At the SevenNet-l3i5 (machine-learned potential) level, Ni3S4 (Fd-3m) (-0.8% biaxial strain in the (001) plane) shows an atomic volume of 14.8 Å³ per atom. Measurements on unstrained Ni3S4 (Fd-3m) find a volume of 15.10 Å³/atom (diffraction). According to DFT (PBE), V10BSi6 (P-31m) has an atomic volume of 12.6 Å³ per atom. According to PET-OMat-S (machine-learned potential), cubic perovskite PbSnO3 (Pm-3m) (at 3 GPa) has an atomic volume of 13.8 Å³ per atom. Experiment gives PbSnO3 (Fd-3m) at ambient pressure a volume of 15.39 Å³/atom (diffraction). According to MACE-MPA-0 (machine-learned potential), scandium barium bismuth oxide (ScBa2BiO6) (P4/mmm) (P4/mmm-type order, 33% pairs of dissimilar atoms) has an atomic volume of 15.5 Å³ per atom. At the CHGNet 0.3.0+D3(BJ) (machine-learned potential) level, KLaSn2O6 (P4/mmm) (-1% uniaxial strain along [001]) shows an atomic volume of 13.6 Å³ per atom. At the DFT (PBE) level, α-ferric orthophosphate (P3_121) (remark: not the ground state) shows an atomic volume of 15.0 Å³ per atom. When it is measured, the volume is 13.66 Å³/atom (293 K, diffraction). According to non-SCC DFTB (tight binding), high quartz (silicon(IV) oxide) ((0001) plane strained biaxially by +3%) has an atomic volume of 13.3 Å³ per atom. Experiment gives unstrained SiO2 (P6222) a volume of 13.23 Å³/atom (diffraction). At the DFT (PBE) level, tetrataenite (FeNi) (uniaxial strain ∥ [001]: -0.8%) shows an atomic volume of 11.3 Å³ per atom. Measurements on unstrained FeNi (P4/mmm) find a volume of 11.49 Å³/atom (diffraction). According to rev-vdW-DF2, GeSb2Se4 (R-3m) has an atomic volume of 24.5 Å³ per atom. At the MACE-MPA-0 (machine-learned potential) level, lead tin sulfide (PbSnS2) (R3m) shows an atomic volume of 35.5 Å³ per atom. At the PET-MAD-S 1.6 (machine-learned potential) level, Ir2ZnSi2 (P-3m1) shows an atomic volume of 14.6 Å³ per atom. According to DFT (PBE), FeSeTe (Pmn2_1) has an atomic volume of 19.6 Å³ per atom. At the DFT (PBEsol) level, Mg4O8SiSn (P3m1) (uniaxial strain ∥ [0001]: +1.5%) shows an atomic volume of 11.4 Å³ per atom. At the r2SCAN meta-GGA level, beta-Fe2O5P (uniaxial strain ∥ [110]: -0.5%) shows an atomic volume of 11.1 Å³ per atom. Experimentally, unstrained Fe2O5P (I41/amd) has a volume of 11.13 Å³/atom (17 K, diffraction). At the DFT (PBEsol) level, gallium aluminum oxide (GaAlO3) (Cm) (uniaxial strain ∥ [001]: -1%) shows an atomic volume of 10.0 Å³ per atom. At the r2SCAN meta-GGA level, As5Ga4In2Sb (P3m1) (uniaxial strain ∥ [11-20]: -1%) shows an atomic volume of 25.5 Å³ per atom. According to DFT (PBE), AlAs2In2N (P3m1) has an atomic volume of 22.8 Å³ per atom. At the r2SCAN meta-GGA level, YLaAl2O6 (R3) shows an atomic volume of 11.8 Å³ per atom. According to GFN1-xTB (tight binding), CN3Ti4 (Pm-3m) has an atomic volume of 9.4 Å³ per atom. According to rev-vdW-DF2, molybdenum vanadium tin selenide (MoVSn2Se8) (P2/m) has an atomic volume of 23.3 Å³ per atom. According to DFT (PBEsol), O2TeV2 (I4_1md) has an atomic volume of 15.2 Å³ per atom. At the GFN1-xTB (tight binding) level, S2Se6TiW3 (Pm) shows an atomic volume of 18.2 Å³ per atom. At the SevenNet-l3i5 (machine-learned potential) level, lead zirconium niobium oxide (Pb2ZrNbO6) (Pmm2) shows an atomic volume of 14.6 Å³ per atom. At the DFT (PBEsol) level, PtAl4 intermetallic (I4/m) shows an atomic volume of 15.1 Å³ per atom.